Computed values

According to HSE06, Ca₄ZrN₄ (P1̄, triclinic) has a calculated smallest direct gap of 2.25 eV and a calculated band gap including spin-orbit coupling of 2.15 eV. At the HSE06 level, Ag₄HgGe₂S₇ (Cc, monoclinic) shows a calculated smallest direct gap of 1.65 eV, a calculated band gap including spin-orbit coupling of 1.63 eV, a theoretical density of 5.15 g cm⁻³ and a decomposition energy (negative if stable) of 2 meV per atom. In the lab, it shows a density of 5.321 g/cm³ (monoclinic, X-ray density). According to HSE06, CsGaS₃ (P2₁/c, monoclinic) has a calculated smallest direct gap of 3.71 eV. Experimentally, it has a band gap of 2.78 eV (powder, optical absorption edge). At the HSE06 level, Zr₃WN₆ (Ia3̄, cubic) shows a calculated smallest direct gap of 1.86 eV and a calculated band gap including spin-orbit coupling of 1.83 eV. According to HSE06, Bi2Se2S (Pnma) has a calculated smallest direct gap of 1.56 eV. According to HSE06, CdGeN₂ (I4̄2d, tetragonal) has a calculated smallest direct gap of 2.02 eV. At the HSE06 level, MgZn₃O₄ (Pmc2₁, orthorhombic) shows a calculated smallest direct gap of 2.98 eV, a theoretical density of 4.96 g cm⁻³ and a decomposition energy (negative if stable) of 20 meV per atom. In the lab, MgZn3O4 (alloy, P63mc) shows a band gap of 3.83 eV (film, optical absorption). At the HSE06 level, Nd3Si6N11 (P4bm) (remark: 4f levels left out) shows a calculated smallest direct gap of 4.15 eV and a calculated band gap including spin-orbit coupling of 4.14 eV. At the HSE06 level, MgCd₂Se₂S (Cmc2₁, orthorhombic) shows a calculated smallest direct gap of 2.46 eV and a calculated band gap including spin-orbit coupling of 2.37 eV. At the HSE06 level, Ag3BiTe4 (P-1) shows a calculated smallest direct gap of 0.60 eV and a calculated band gap including spin-orbit coupling of 0.11 eV. According to HSE06, BaCdGeTe4 (Ama2) has a calculated smallest direct gap of 1.24 eV and a calculated band gap including spin-orbit coupling of 0.98 eV. At the HSE06 level, Al₂Se₂S (Cc, monoclinic) shows a calculated smallest direct gap of 3.72 eV and a calculated band gap including spin-orbit coupling of 3.70 eV. According to HSE06, LaAgOTe (P4/nmm, tetragonal) has a calculated smallest direct gap of 2.47 eV. At the r2SCAN0 level, pseudowollastonite-type SrGeO3 (C2/c) shows a calculated smallest direct gap of 6.54 eV, a theoretical density of 4.39 g cm⁻³ and a decomposition energy (negative if stable) of -36 meV per atom. In the lab, SrGeO3 (cubic perovskite, Pm-3m) shows a smallest direct gap of 3.5 eV. In the lab, SrGeO3 (triclinic, P-1) shows a density of 4.47 g/cm³ (direct density measurement). According to HSE06, alpha-B (R-3m) has a calculated smallest direct gap of 2.50 eV. Experimentally, B (amorphous) has a smallest direct gap of 1.38 eV (film, from spectral dependence of imaginary permittivity, optical constants). According to HSE06, Sn₄TeS₃ (Pmn2₁, orthorhombic) has a calculated smallest direct gap of 0.80 eV and a calculated band gap including spin-orbit coupling of 0.62 eV. According to HSE06, BaSb2O6 (P-31m) has a calculated smallest direct gap of 4.94 eV. At the HSE06 level, SnV₂O₇ (Pa3̄, cubic) shows a calculated smallest direct gap of 4.28 eV and a calculated band gap including spin-orbit coupling of 4.27 eV. According to HSE06, Tl2Cu2SnS4 (Ibam) has a calculated smallest direct gap of 1.55 eV and a calculated band gap including spin-orbit coupling of 0.90 eV. As measured, it has a band gap of 1.4 eV (powder). At the HSE06+D3 level, PbEr₂I₂ (R3̄m, rhombohedral) (remark: 4f levels left out) shows a calculated smallest direct gap of 0.92 eV. At the HSE06 level, InSiS₃ (P1, triclinic) shows a calculated smallest direct gap of 3.58 eV. At the PBEsol level, SrCaCrNbO₆ (Pc, monoclinic) shows a calculated smallest direct gap of 1.29 eV and a calculated band gap including spin-orbit coupling of 1.26 eV. According to HSE06, RbNaSmTaO₅ (P4/nmm, tetragonal) (remark: 4f levels left out) has a calculated smallest direct gap of 5.13 eV. At the HSE06 level, skutterudite Sn₃Ir₂S₃ shows a calculated smallest direct gap of 1.37 eV and a calculated band gap including spin-orbit coupling of 1.34 eV. At the HSE06 level, CdZn2O3 (Cc) shows a calculated smallest direct gap of 1.72 eV. According to r2SCANh, orthorhombic Ca₃AsN has a calculated smallest direct gap of 1.79 eV, a calculated band gap including spin-orbit coupling of 1.76 eV, a theoretical density of 3.26 g cm⁻³ and a decomposition energy (negative if stable) of -136 meV per atom. At the r2SCAN+U level, Ti₂SnO₆ (C2/m, monoclinic) shows a calculated smallest direct gap of 2.95 eV. At the HSE06 level, beta-BaCu₂S₂ shows a calculated smallest direct gap of 1.45 eV. Measurements on BaCu2S2 (α, Pnma) find a band gap of 2.3 eV. At the HSE06+D3 level, Al₅As₃S₃ (Pmm2, orthorhombic) shows a calculated smallest direct gap of 2.15 eV, a calculated band gap including spin-orbit coupling of 2.14 eV, a theoretical density of 3.14 g cm⁻³ and a decomposition energy (negative if stable) of 60 meV per atom. According to HSE06, wurtz-stannite Ag₂HgGeS₄ (Pmn2₁, orthorhombic) has a calculated smallest direct gap of 1.35 eV, a calculated band gap including spin-orbit coupling of 1.34 eV, a theoretical density of 5.48 g cm⁻³ and a decomposition energy (negative if stable) of -12 meV per atom. As measured, Ag2HgGeS4 (orthorhombic) has a density of 5.629 g/cm³ (calculated from X-ray cell). According to HSE06, NASICON NaZr₂(PO₄)₃ (no spin) has a calculated smallest direct gap of 6.27 eV and a theoretical density of 3.17 g cm⁻³. Experimentally, NaZr2(PO4)3 (R-3c) has a density of 3.22 g/cm³ (single crystal, X-ray density, X-ray diffraction). At the r2SCAN+rVV10 level, Hg₂Cd₂ZnTe₅ (I4̄m2, tetragonal) shows a calculated smallest direct gap of 0.46 eV.